Formula, Symmetry, System, experiment, Theory, Result
rhombohedral Cd₄ZnTe₅, "R3m, #160", -, "Cd4ZnTe5 (alloy, F-43m): band gap = 1.57 eV (300 K, optical transmission cut-on)", DD-r2SCANH with spin-orbit coupling, calculated VBM–CBM gap 1.56 eV
Ta26C27, R-3m, (10-11) surface, -, r2SCAN, WF 3.57 eV
trigonal ThHf₂O₆, "P3̄1m, #162", -, -, r2SCAN, mean atomic volume 14.1 A^3/atom
CsRh8Al6Te2, P4/mmm, -, -, r2SCAN, calculated VBM–CBM gap 0.00 eV
TlHf4Te5, P-6m2, -, -, r2SCAN+rVV10, mean atomic volume 25.3 A^3/atom
triclinic FeMo₃S₄, "P1̄, #2", -, -, HSE06, calculated VBM–CBM gap 1.23 eV
tetragonal Ta₄Re₃Pd, "P4/mmm, #123", -, -, the RPA on formation and cohesion (on r2SCAN's orbitals), RPA-calculated E_form -0.34 eV/atom; E_coh (RPA) 7.77 eV/atom
rhombohedral RaCN₂, "R3̄m, #166", -, -, r2SCAN+rVV10, net magnetic moment μ 0.00 Bohr magnetons per atom
cubic Mg₁₅ZnS₁₆, "Im3̄m, #229", -, -, r2SCAN, electron effective mass for density of states calculations 0.35 m_e; DOS effective mass md* for holes 5.78 m_e; minimum energy separation to the next conduction band for states near the CBM 0.82 eV; effective electron mass mn* in the direction of lowest mass 0.35 m_e; heaviest principal electron mass 0.35 m_e; energy of the lowest opposite-spin conduction state above the conduction band minimum 0.00 eV
Au2HfIn, Fm-3m, interstitial H, -, r2SCAN, binding energy for single-H insertion -1.18 eV; partial atomic volume of a single added H atom 4.9 Å3; ΔM_tot of the cell on adding one H atom 0.00 μ_B
LiSbS2, Pnma, -, -, r2SCAN+D4, net magnetic moment μ 0.00 Bohr magnetons per atom
NiAs-type barium oxide, "P6₃/mmc, #194", compare: structure, -, LDA against the same structure relaxed again, relative energy ΔE_LDA with respect to the trial's reported lower-energy structure -9 meV per atom